Relaxed structures from a DFT study of Cr on Mg's site in MgO (Fm-3m); neutral

They can include metastable forms, forms that only their symmetry keeps from distorting, and reference structures, such as a clean host or a free molecule. Many lattices were held, and may come from another functional.

A supercell with the defect (1 Cr, 31 Mg and 32 O atoms, net moment 4 μB), relaxed in r2SCAN:
64
Lattice="0 8.3859 0 -8.3859 0 0 0 0 8.3859" pbc="T T T"
O -6.208 0 0
Mg -4.193 0 0
O -2.178 0 0
Cr 0 -0.001 0
Mg -6.283 2.102 0
O -4.193 2.107 0
Mg -2.102 2.102 0
O 0 2.176 0
O -6.278 4.193 0
Mg -4.193 4.193 0
O -2.107 4.193 0
Mg 0 4.192 0
O 0 6.209 0
Mg -6.283 6.284 0
O -4.193 6.278 0
Mg -2.102 6.284 0
Mg -6.275 0 2.091
O -4.193 0 2.112
Mg -2.111 0 2.09
O 0 0 2.067
O -6.292 2.093 2.096
Mg -4.193 2.098 2.096
O -2.093 2.093 2.096
Mg 0 2.11 2.091
Mg -6.288 4.193 2.096
O -4.193 4.193 2.102
Mg -2.098 4.193 2.096
O 0 4.193 2.112
O -6.292 6.292 2.096
Mg -4.193 6.288 2.096
O -2.093 6.292 2.096
Mg 0 6.275 2.09
O -6.3 0 4.193
Mg -4.193 0 4.193
O -2.085 0 4.193
Mg 0 0 4.193
Mg -6.29 2.096 4.193
O -4.193 2.096 4.193
Mg -2.095 2.095 4.193
O 0 2.085 4.193
O -6.289 4.193 4.193
Mg -4.193 4.193 4.193
O -2.096 4.193 4.193
Mg 0 4.193 4.193
Mg -6.29 6.29 4.193
O -4.193 6.289 4.193
Mg -2.095 6.29 4.193
O 0 6.3 4.193
Mg -6.275 0 6.295
O -4.193 0 6.274
Mg -2.111 0 6.295
O 0 0 6.318
O -6.292 2.094 6.29
Mg -4.193 2.098 6.29
O -2.093 2.093 6.29
Mg 0 2.11 6.295
Mg -6.288 4.193 6.29
O -4.193 4.193 6.284
Mg -2.098 4.193 6.29
O 0 4.192 6.274
O -6.292 6.292 6.289
Mg -4.193 6.288 6.29
O -2.093 6.292 6.289
Mg 0 6.275 6.295

A supercell with the defect (1 Cr, 107 Mg and 108 O atoms, net moment 4 μB), relaxed in r2SCAN:
216
Lattice="0 12.5789 0 -12.5789 0 0 0 0 12.5789" pbc="T T T"
O -10.392 0 0
Mg -8.359 0 0
O -6.289 0 0
Mg -4.22 0 0
O -2.187 0 0
Cr 0 0 0
Mg -10.474 2.103 0
O -8.375 2.106 0
Mg -6.289 2.104 0
O -4.204 2.106 0
Mg -2.104 2.103 0
O 0 2.184 0
O -10.473 4.203 0
Mg -8.382 4.197 0
O -6.289 4.198 0
Mg -4.196 4.196 0
O -2.105 4.203 0
Mg 0 4.219 0
Mg -10.475 6.289 0
O -8.381 6.289 0
Mg -6.289 6.289 0
O -4.197 6.289 0
Mg -2.104 6.289 0
O 0 6.289 0
O -10.473 8.375 0
Mg -8.382 8.382 0
O -6.289 8.381 0
Mg -4.197 8.382 0
O -2.105 8.375 0
Mg 0 8.36 0
O 0 10.395 0
Mg -10.475 10.476 0
O -8.375 10.473 0
Mg -6.289 10.474 0
O -4.204 10.473 0
Mg -2.104 10.475 0
Mg -10.463 0 2.085
O -8.374 0 2.104
Mg -6.289 0 2.104
O -4.205 0 2.104
Mg -2.115 0 2.085
O 0 0 2.065
O -10.482 2.096 2.093
Mg -8.382 2.099 2.096
O -6.289 2.099 2.099
Mg -4.197 2.098 2.096
O -2.096 2.096 2.093
Mg 0 2.115 2.086
Mg -10.48 4.197 2.096
O -8.385 4.194 2.099
Mg -6.289 4.195 2.099
O -4.194 4.194 2.099
Mg -2.098 4.197 2.096
O 0 4.204 2.104
O -10.48 6.289 2.099
Mg -8.384 6.289 2.098
O -6.289 6.289 2.099
Mg -4.194 6.289 2.098
O -2.099 6.289 2.099
Mg 0 6.289 2.103
Mg -10.48 8.382 2.096
O -8.385 8.385 2.099
Mg -6.289 8.384 2.098
O -4.194 8.385 2.099
Mg -2.099 8.382 2.096
O 0 8.375 2.104
O -10.482 10.482 2.093
Mg -8.382 10.48 2.096
O -6.289 10.48 2.099
Mg -4.197 10.48 2.096
O -2.096 10.482 2.093
Mg 0 10.464 2.085
O -10.487 0 4.185
Mg -8.385 0 4.194
O -6.289 0 4.199
Mg -4.194 0 4.194
O -2.092 0 4.185
Mg 0 0 4.191
Mg -10.483 2.096 4.19
O -8.387 2.096 4.194
Mg -6.289 2.097 4.195
O -4.192 2.096 4.194
Mg -2.096 2.096 4.19
O 0 2.092 4.185
O -10.483 4.192 4.194
Mg -8.386 4.193 4.194
O -6.289 4.193 4.195
Mg -4.193 4.193 4.194
O -2.096 4.192 4.194
Mg 0 4.194 4.194
Mg -10.482 6.289 4.194
O -8.386 6.289 4.195
Mg -6.289 6.289 4.195
O -4.193 6.289 4.195
Mg -2.097 6.289 4.194
O 0 6.289 4.198
O -10.483 8.387 4.194
Mg -8.386 8.386 4.194
O -6.289 8.386 4.195
Mg -4.193 8.386 4.194
O -2.096 8.387 4.194
Mg 0 8.385 4.194
Mg -10.483 10.483 4.19
O -8.387 10.482 4.194
Mg -6.289 10.482 4.194
O -4.192 10.482 4.194
Mg -2.096 10.483 4.19
O 0 10.487 4.185
Mg -10.483 0 6.289
O -8.389 0 6.289
Mg -6.289 0 6.289
O -4.189 0 6.289
Mg -2.095 0 6.289
O 0 0 6.289
O -10.485 2.094 6.289
Mg -8.387 2.096 6.289
O -6.289 2.096 6.289
Mg -4.192 2.096 6.289
O -2.094 2.094 6.289
Mg 0 2.095 6.289
Mg -10.482 4.192 6.289
O -8.387 4.192 6.289
Mg -6.289 4.193 6.289
O -4.192 4.192 6.289
Mg -2.096 4.192 6.289
O 0 4.189 6.289
O -10.482 6.289 6.289
Mg -8.386 6.289 6.289
O -6.289 6.289 6.289
Mg -4.193 6.289 6.289
O -2.096 6.289 6.289
Mg 0 6.289 6.289
Mg -10.482 8.387 6.289
O -8.387 8.386 6.289
Mg -6.289 8.386 6.289
O -4.192 8.386 6.289
Mg -2.096 8.387 6.289
O 0 8.389 6.289
O -10.485 10.485 6.289
Mg -8.387 10.482 6.289
O -6.289 10.482 6.289
Mg -4.192 10.482 6.289
O -2.094 10.485 6.289
Mg 0 10.483 6.289
O -10.487 0 8.394
Mg -8.385 0 8.385
O -6.289 0 8.38
Mg -4.194 0 8.385
O -2.092 0 8.394
Mg 0 0 8.388
Mg -10.483 2.096 8.389
O -8.387 2.096 8.385
Mg -6.289 2.097 8.384
O -4.192 2.096 8.385
Mg -2.096 2.096 8.389
O 0 2.092 8.394
O -10.483 4.192 8.385
Mg -8.386 4.193 8.385
O -6.289 4.193 8.384
Mg -4.193 4.193 8.385
O -2.096 4.191 8.385
Mg 0 4.194 8.385
Mg -10.482 6.289 8.384
O -8.386 6.289 8.384
Mg -6.289 6.289 8.384
O -4.193 6.289 8.384
Mg -2.097 6.289 8.384
O 0 6.289 8.381
O -10.483 8.387 8.385
Mg -8.386 8.386 8.385
O -6.289 8.386 8.384
Mg -4.193 8.386 8.385
O -2.096 8.387 8.385
Mg 0 8.385 8.385
Mg -10.483 10.483 8.389
O -8.387 10.482 8.385
Mg -6.289 10.482 8.384
O -4.192 10.482 8.385
Mg -2.096 10.483 8.389
O 0 10.487 8.394
Mg -10.463 0 10.494
O -8.374 0 10.475
Mg -6.289 0 10.475
O -4.205 0 10.475
Mg -2.115 0 10.494
O 0 0 10.514
O -10.482 2.096 10.486
Mg -8.382 2.099 10.483
O -6.289 2.099 10.48
Mg -4.197 2.098 10.483
O -2.096 2.096 10.486
Mg 0 2.115 10.494
Mg -10.48 4.197 10.483
O -8.385 4.194 10.48
Mg -6.289 4.194 10.481
O -4.194 4.194 10.48
Mg -2.098 4.197 10.483
O 0 4.204 10.475
O -10.48 6.289 10.48
Mg -8.384 6.289 10.48
O -6.289 6.289 10.48
Mg -4.194 6.289 10.48
O -2.099 6.289 10.48
Mg 0 6.289 10.475
Mg -10.48 8.382 10.483
O -8.385 8.385 10.48
Mg -6.289 8.384 10.48
O -4.194 8.385 10.48
Mg -2.098 8.382 10.483
O 0 8.374 10.475
O -10.482 10.483 10.486
Mg -8.382 10.48 10.483
O -6.289 10.48 10.48
Mg -4.197 10.48 10.483
O -2.096 10.482 10.486
Mg 0 10.464 10.493

A supercell with the defect (1 Cr, 31 Mg and 32 O atoms, net moment 4 μB), relaxed in HSE06 with r2SCAN's correction to the forces for the k-mesh:
64
Lattice="0 8.3936 0 -8.3936 0 0 0 0 8.3936" pbc="T T T"
O -6.215 0 0
Mg -4.197 0 0
O -2.178 0 0
Cr 0 0 0
Mg -6.289 2.104 0
O -4.197 2.109 0
Mg -2.104 2.104 0
O 0 2.176 0
O -6.284 4.196 0
Mg -4.196 4.196 0
O -2.109 4.196 0
Mg 0 4.196 0
O 0 6.217 0
Mg -6.289 6.289 0
O -4.197 6.284 0
Mg -2.104 6.289 0
Mg -6.28 0 2.093
O -4.197 0 2.114
Mg -2.113 0 2.093
O 0 0 2.067
O -6.297 2.096 2.098
Mg -4.197 2.1 2.098
O -2.096 2.096 2.098
Mg 0 2.112 2.093
Mg -6.293 4.196 2.098
O -4.196 4.196 2.104
Mg -2.1 4.196 2.098
O 0 4.196 2.114
O -6.297 6.297 2.098
Mg -4.196 6.293 2.098
O -2.096 6.297 2.098
Mg 0 6.28 2.093
O -6.306 0 4.197
Mg -4.196 0 4.197
O -2.087 0 4.197
Mg 0 0 4.197
Mg -6.295 2.098 4.197
O -4.196 2.098 4.197
Mg -2.098 2.098 4.197
O 0 2.087 4.197
O -6.295 4.196 4.197
Mg -4.196 4.196 4.197
O -2.098 4.196 4.197
Mg 0 4.196 4.197
Mg -6.295 6.295 4.197
O -4.196 6.295 4.197
Mg -2.098 6.295 4.197
O 0 6.306 4.197
Mg -6.28 0 6.3
O -4.196 0 6.279
Mg -2.113 0 6.3
O 0 0 6.326
O -6.297 2.096 6.295
Mg -4.196 2.1 6.296
O -2.096 2.096 6.295
Mg 0 2.112 6.3
Mg -6.293 4.196 6.296
O -4.196 4.196 6.29
Mg -2.1 4.196 6.296
O 0 4.196 6.28
O -6.297 6.297 6.295
Mg -4.196 6.293 6.296
O -2.096 6.297 6.295
Mg 0 6.281 6.3

A supercell with the defect (1 Cr, 31 Mg and 32 O atoms, net moment 4 μB), relaxed in PBEsol with r2SCAN's correction to the forces for the k-mesh:
64
Lattice="0 8.4158 0 -8.4158 0 0 0 0 8.4158" pbc="T T T"
O -6.184 0 -0.001
Mg -4.208 0 0
O -2.232 0 0.001
Cr 0 0 0
Mg -6.297 2.092 0
O -4.208 2.129 0
Mg -2.118 2.092 0
O 0 2.089 0.001
O -6.323 4.207 0
Mg -4.208 4.208 0
O -2.092 4.208 0
Mg 0 4.207 0
Mg -6.297 6.323 0
O -4.208 6.286 0
Mg -2.118 6.323 0
O 0.001 6.326 -0.001
Mg -6.297 0 2.093
O -4.208 0 2.13
Mg -2.118 0 2.093
O 0 0 2.089
O -6.316 2.103 2.103
Mg -4.208 2.104 2.104
O -2.099 2.103 2.103
Mg 0 2.105 2.105
Mg -6.31 4.208 2.102
O -4.208 4.208 2.107
Mg -2.105 4.208 2.102
O 0 4.208 2.1
O -6.316 6.312 2.103
Mg -4.208 6.311 2.104
O -2.099 6.312 2.103
Mg 0 6.31 2.105
O -6.323 0 4.208
Mg -4.208 0 4.208
O -2.092 0 4.208
Mg 0 0 4.208
Mg -6.31 2.101 4.208
O -4.208 2.107 4.208
Mg -2.105 2.101 4.208
O 0 2.099 4.208
O -6.315 4.207 4.208
Mg -4.208 4.208 4.208
O -2.1 4.208 4.208
Mg 0 4.208 4.208
Mg -6.31 6.314 4.208
O -4.207 6.308 4.208
Mg -2.105 6.314 4.208
O 0 6.316 4.208
Mg -6.297 0 6.323
O -4.207 0 6.286
Mg -2.118 0 6.323
O 0.001 -0.001 6.326
O -6.316 2.103 6.313
Mg -4.208 2.104 6.312
O -2.099 2.103 6.313
Mg 0 2.105 6.31
Mg -6.31 4.207 6.314
O -4.207 4.208 6.308
Mg -2.105 4.207 6.314
O 0 4.207 6.316
O -6.316 6.312 6.312
Mg -4.207 6.311 6.312
O -2.099 6.312 6.313
Mg 0.001 6.31 6.31
